First-principles data

- B2 HfCo (space group Pm3̄m): rev-vdW-DF2 DOS within ~0.2 eV of E_F 1.097 states/eV per atom, ⟨v_F⟩ 3.827 10⁵ m/s, near-E_F spin polarization -13.67 %, largest local spin magnetic moment μ_spin 0.437 μ_B
- kesterite Cu₂ZnSnSe₄, at 0.5 GPa: MACE-MPA-0 (machine-learned potential) atomic volume 23.7 Å³ per atom [experimental value: Cu2ZnSnSe4 (I-42m) at ambient pressure: volume 22.93 Å³/atom (diffraction)]
- B2 YZn (space group Pm-3m): PET-OMat-S (machine-learned potential) atomic volume 22.9 Å³ per atom [experimental value: volume 22.90 Å³/atom (diffraction)]
- MnFeNi₂ (space group Pmmm): PBEsol DOS within ~0.4 eV of E_F 0.964 states/eV per atom, largest local spin magnetic moment μ_spin 2.842 μ_B
- SnSe, free-standing 2D crystal: PBE (remark: doubtful: the cell's symmetry or starting geometry may have kept it from a lower structure) electron effective mass 0.10 mₑ
- TaTi₃Si₄ (space group Pm): vdW-DF-cx formation energy from the elements -0.74 eV/atom
- MnFe2Co2Ni7 (space group Pmmm): PBE net magnetization 1.35 μ_B/atom
- Ge₂Sb₂S₅ (space group P3̄m1): LDA (remark: doubtful: the gap is so narrow that the bands may be crossed or inverted) calculated minimum direct band gap 0.097 eV
- LiBSTe (space group Pmm2): PBE+D3(BJ) calculated energy gap 0.00 eV
- Sr₂TiRuO₆ (space group P4/mmm): PBEsol (remark: doubtful) near-E_F spin polarization 18.53 %, largest local spin magnetic moment μ_spin 0.343 μ_B
- ScN (space group P6₃/mmc), +0.75% biaxial strain parallel to (0001): PBE atomic volume 13.7 Å³ per atom [experimental value: unstrained ScN (Fm-3m): volume 11.46 Å³/atom (diffraction)]
- MnP-type VAs: MACE-MPA-0 (machine-learned potential) atomic volume 15.2 Å³ per atom